Benchmark for HoAuIn (P-62m)

Volume: calculated: PBEsol 21.82 Å³/atom; r²SCAN 22.37 Å³/atom | experiment: 22.02 Å³/atom (diffraction)